double perovskite Ba2CdWO6 (No. 225) / r2SCANh / atomic volume: 14.5 A^3/atom
F6 Rb3 Sc1 (No. 14) / r²SCAN / atomic volume: 19.3 A^3/atom
LaMnGe3 (Pm-3m) / GGA-PBE / atomic volume: 20.9 A^3/atom
La3 Sb3 Sr2 (No. 193) / GGA-PBE / atomic volume: 34.1 A^3/atom
B1 C1 Nb2 (No. 63) / r²SCAN / atomic volume: 11.5 A^3/atom
As1 Be1 K1 (No. 194) / r2SCAN+rVV10 / atomic volume: 22.3 A^3/atom
H1 Ho1 O2 (No. 31) / r2SCAN+rVV10 / atomic volume: 10.5 A^3/atom
Fe1 Mg1 Mo1 O4 (No. 74) / r2SCAN+U / atomic volume: 11.4 A^3/atom
Na2 O2 (No. 119) / r²SCAN / atomic volume: 12.5 A^3/atom; vs observed: Na2 O2 (P-62m): volume 12.48 Å³/atom (diffraction)
Ba2 O6 Sc1 W1 (No. 225) / GGA-PBE / atomic volume: 14.0 A^3/atom
Ba2 Fe1 Mn1 O5 (No. 39) / PBE+U / atomic volume: 14.7 A^3/atom
Hg7O6Cl2 (P-1) / r2SCAN+rVV10 / atomic volume: 18.4 A^3/atom
Ag2 Cl5 K1 Rb2 (No. 71) / r2SCAN+rVV10 / atomic volume: 28.8 A^3/atom
Br1 Cl2 Fe1 (No. 12) / r2SCAN+U+rVV10 / atomic volume: 24.6 A^3/atom
cubic perovskite CsSrF3 / r2SCAN0 / atomic volume: 21.4 A^3/atom
Al1 Cu4 V1 (No. 216) / r²SCAN / atomic volume: 12.9 A^3/atom